According to r2SCAN+rVV10, B1 CCr has a volume of 8.8 Å^3/atom.
At the r2SCAN level, SrCu2In2 (I4/mmm) shows a volume of 22.1 Å^3/atom.
According to r2SCAN+D4+SOC, In5As4Sb (R3m) (at 2 GPa) has a volume of 28.5 Å^3/atom.
At the PET-OMAD-S (machine-learned potential) level, hexagonal B<sub>4</sub>W (P6<sub>3</sub>/mmc, no. 194) shows a volume of 8.2 Å^3/atom.
According to r2SCAN+D3(BJ), monoclinic BaBi<sub>2</sub>O<sub>4</sub> (C2/m, no. 12) has a volume of 19.1 Å^3/atom.
According to TM, orthorhombic Al<sub>3</sub>As<sub>5</sub>Ga<sub>2</sub> (Imm2, no. 44) has a volume of 22.6 Å^3/atom.
At the HSE06 level, tetragonal GaIn<sub>2</sub>Zr (I4/mmm, no. 139) shows a volume of 20.6 Å^3/atom.
According to r2SCAN, InHBr (Immm) (remark: doubtful: it relaxed to a cell whose proportions differ from the given one's by over 8%) has a volume of 31.2 Å^3/atom.
According to HSE06, orthorhombic MgPtSc (Cmcm, no. 63) (biaxial ε<sub>∥</sub> = -4.5%, (001) plane) has a volume of 17.9 Å^3/atom.
According to r2SCAN-L, Hf2PdSi2 (Immm) has a volume of 16.5 Å^3/atom.
According to HSE06, orthorhombic Hf<sub>3</sub>La (Cmmm, no. 65) has a volume of 25.3 Å^3/atom.
According to r2SCAN+rVV10, orthorhombic Mg<sub>3</sub>Pd<sub>3</sub>Zn<sub>2</sub> (Immm, no. 71) has a volume of 15.2 Å^3/atom.
According to PBEsol, YScAg2Ge2 (P3m1) has a volume of 19.3 Å^3/atom.
According to PET-OMAD-S (machine-learned potential), cubic Au<sub>5</sub>Ca (F-43m, no. 216) has a volume of 19.1 Å^3/atom.
At the PET-OMat-S (machine-learned potential) level, CaY2GeO6 (R-3) shows a volume of 13.0 Å^3/atom.
At the r2SCAN level, trigonal Eu<sub>2</sub>O<sub>2</sub>Se (P-3m1, no. 164) (uniaxially strained by -3% along [11-20]) shows a volume of 18.5 Å^3/atom.
According to TPSS, tetragonal SbTaTi<sub>2</sub> (P4/mmm, no. 123) has a volume of 17.8 Å^3/atom.
According to PBEsol, monoclinic AlNbO4 (C2/m) has a volume of 11.7 Å^3/atom.
According to LDA, rhombohedral GeSb<sub>2</sub>Se<sub>4</sub> (R-3m, no. 166) (uniaxially strained by -2.25% along [0001]) has a volume of 24.0 Å^3/atom.
According to HSE06+D3(BJ), rhombohedral Cl<sub>6</sub>Li<sub>2</sub>Re (R-3, no. 148) has a volume of 20.6 Å^3/atom.
According to PET-OMat-S (machine-learned potential), orthorhombic AsAu<sub>2</sub>PSr<sub>2</sub> (Amm2, no. 38) has a volume of 26.2 Å^3/atom.
According to MACE-MPA-0 (machine-learned potential), orthorhombic AuHf<sub>2</sub>Pt (Cmmm, no. 65) has a volume of 19.1 Å^3/atom.
At the MACE-MPA-0 (machine-learned potential) level, tetragonal Cu<sub>3</sub>In<sub>2</sub>PdZr<sub>2</sub> (P-4m2, no. 115) shows a volume of 17.1 Å^3/atom.
According to r2SCAN, Cu2PbGeCl6 (R-3) has a volume of 25.6 Å^3/atom.
At the MACE-MPA-0 (machine-learned potential) level, orthorhombic CuIrW<sub>2</sub> (Fmmm, no. 69) shows a volume of 14.6 Å^3/atom.
According to r2SCAN+SOC, rhombohedral GaIn<sub>2</sub>N<sub>5</sub>Y<sub>2</sub> (R-3m, no. 166) (biaxial ε<sub>∥</sub> = -1.5%, (10-10) plane) has a volume of 12.5 Å^3/atom.
In experiments on Ge2Ti (Fddd), the volume is 15.97 Å³/atom (diffraction). According to r2SCAN, TiSi2-type Ge<sub>2</sub>Ti has a volume of 15.8 Å^3/atom.
Experiment gives MgO (Fm-3m) a volume of 9.34 Å³/atom (300 K, diffraction). At the r2SCAN level, MgO (Fm-3m) shows a volume of 9.2 Å^3/atom.
At the SevenNet-0 (machine-learned potential) level, orthorhombic BrF<sub>3</sub>K<sub>2</sub>Pd (Amm2, no. 38) shows a volume of 21.4 Å^3/atom.
According to HSE06, cubic Cu<sub>7</sub>Si (Fm-3m, no. 225) (uniaxially strained by -0.5% along [110]) has a volume of 11.9 Å^3/atom.
At the PET-MAD-S 1.6+D3(BJ) (machine-learned potential) level, YClBr2 (C2/m) (+0.75% biaxial strain in the (001) plane) shows a volume of 34.2 Å^3/atom.
At the EAM (force field) level, tetragonal MgPt<sub>6</sub>Ti (P4/mmm, no. 123) shows a volume of 15.6 Å^3/atom.